First-principles data

## O5 Si1 W1 (I4mm, #107)
GGA-PBE results
volume: 14.9 Å^3/atom

## MoP (F-43m)
PET-OMat-S (machine-learned potential) results
volume: 19.9 Å^3/atom
experimental value: MoP (P-6m2): volume = 14.35 Å³/atom (diffraction)

## wurtzite ZnO, uniaxially strained by +1.5% along [11-20]
GGA-PBE results
volume: 12.5 Å^3/atom
experimental value: unstrained ZnO (P63mc): volume = 11.90 Å³/atom (293 K, diffraction)

## ordered Hf0.5Zr0.5O2 (P21/c, #14), +3% (001) biaxial strain
GGA-PBEsol results
volume: 13.0 Å^3/atom